First-principles data

Calculations on NaRhSe₂ (space group R3̄m, no. 166) (using the NaRhS₂ cell parameters) with LDA (remark: doubtful) yield a static permittivity of 17.

Calculations on TeSeO₆ (space group R3̄, no. 148) (uniaxial [0001] strain of +2.4%, laterally clamped) with r2SCAN yield a static permittivity of 18.

Calculations on Ca₃PBr₃ (space group Pm3̄m, no. 221) (-1.5% uniaxial deformation along [001]) with r2SCAN+D3(BJ) yield a static permittivity of 10.

With PBEsol, we obtain for NaLa₂C₃O₉F (space group P6̄m2, no. 187) a static permittivity of 11.

With PBEsol, we obtain for ScGaAl₂N₄ (space group Cmmm, no. 65) a static permittivity of 34.

With r2SCAN, we obtain for CaMg5P4 (space group P-3m1) (+2.4% biaxial strain in the (0001) plane) a static permittivity of 19.

Experimentally, Al2SiO5 (Pnnm) has a static permittivity of 8.28 (measured on mineral powder). Calculations on andalusite (Al₂SiO₅) with PBEsol yield a static permittivity of 7.

In experiments on unstrained Y2O3 (Ia-3), the static permittivity is 15 (approximate value). Calculations on hexagonal Y₂O₃ (space group P3̄m1, no. 164) (+5.4% [0001]/[112̄0] shear strain) with r2SCAN yield a static permittivity of 19.

Calculations on SrV₂O₆ (space group C2/m, no. 12) with r2SCAN yield a static permittivity of 22.

Calculations on K₂CdGeS₄ (space group I4̄, no. 82) with r2SCAN yield a static permittivity of 11.

With PBEsol, we obtain for MgHgZn₃S₃Te₂ (space group Cm, no. 8) (remark: doubtful) a static permittivity of 12.

Calculations on CsRbPdH₄ (space group P4̄n2, no. 118) with PBEsol yield a static permittivity of 6.

With PBEsol, we obtain for Cu₂ZnSiS₄ (space group Pmn2₁, no. 31) (under biaxial strain of +1.5% in the (001) plane) (remark: doubtful) a static permittivity of 10.

With r2SCAN, we obtain for CsKPdCl4 (space group Pmmm) (-3% biaxial strain in the (001) plane) a static permittivity of 5.

Calculations on Ba₂AlNbO₆ (space group Fm3̄m, no. 225) (uniaxial [111] strain of +3%, laterally clamped) with r2SCAN yield a static permittivity of 39.

Calculations on BAl₂N₃ (space group Cc, no. 9) (under biaxial strain of -1% in the (100) plane) with r2SCAN yield a static permittivity of 9.

Calculations on Ba3CaSe4 (space group P4/mmm) (-3% uniaxial strain along [110]) with PBEsol yield a static permittivity of 20.

Calculations on InGaAl₂P₄ (space group Cm, no. 8) with r2SCAN yield a static permittivity of 11.

Calculations on HfSi₃C₄ (space group P4̄m2, no. 115) with PBEsol (remark: doubtful) yield a static permittivity of 14.

With PBEsol, we obtain for YO2 (space group C2/m) a static permittivity of 12.

With r2SCAN, we obtain for BaSrLa₄Zn₂O₁₀ (space group I422, no. 97) a static permittivity of 49.

With PBEsol, we obtain for LiTaOsSn (space group F4̄3m, no. 216) a static permittivity of 38.

Calculations on K₂YO₆I (space group Fm3̄m, no. 225) with r2SCAN yield a static permittivity of 12.

With r2SCAN, we obtain for MgZnSeS (space group P1) (-1.2% biaxial strain in the (001) plane) a static permittivity of 9.